Computed values

Crystal, Symmetry, Case, lab value, Method, Remark, Result
ZnMnO₃, R32, -, -, PBEsol, -, total magnetic moment per atom 0.0 μ_B/atom
NbGeC₂, P3m1, -, -, MACE-MPA-0 (machine-learned potential), without LO-TO splitting, ω_max(Γ) 678 cm⁻¹
Hf₃Ge₃N₈, R-3m, -, -, PBE, -, E_f -0.6 eV atom⁻¹
ordered Al₀.₈₇₅Ga₀.₁₂₅P₀.₅As₀.₅, Pmm2, -, -, PBE, -, "calculated direct gap E_g,dir 1.279 eV"
Mg₃Lu, Pm-3m, -, -, r2SCAN, doubtful: it includes the strain energy of another functional's geometry, E_f 0.0 eV atom⁻¹
MnTe (manganese monotelluride), P6₃/mmc, under biaxial strain of +3.6% in the (0001) plane, "MnTe (P63/mmc): ordered moment = 4.62 μB (for Mn, at 2 K, by neutron diffraction, on a single crystal)", LDA, -, "mean Fermi velocity ⟨v_F⟩ 2.894 10⁵ m/s; largest on-site spin moment 4.257 Bohr magnetons; strain energy per atom 14.93 meV/atom; average in-plane normal stress (+ tensile, − compressive) 2.984 GPa"
SrO (strontium monoxide), P6₃/mmc, -, "SrO (NaCl structure, Fm-3m): smallest direct gap = 5.79 eV (2 K, at X)", B3PW91, -, "calculated direct gap E_g,dir 5.092 eV"
BaNa₄S₂Br₂, P4/mmm, -, -, PET-MAD-S 1.6 (machine-learned potential), -, V/N 32 Å3/atom
ordered Ta₀.₅Nb₀.₅Ge₂, P2, -, -, SCAN, doubtful: it includes the strain energy of another functional's geometry, E_f -0.3 eV atom⁻¹
CuInNi, I4mm, under 3 GPa, -, LDA, -, calculated band-gap energy 0.0 eV
Sc2GaAlO6, Cm, -, -, MACE-MPA-0 (machine-learned potential), without LO-TO splitting, ω_max(Γ) 750 cm⁻¹
Sn₃Ca₂BaO₉, P4/mmm, -, -, optB88-vdW, -, calculated band-gap energy 0.5 eV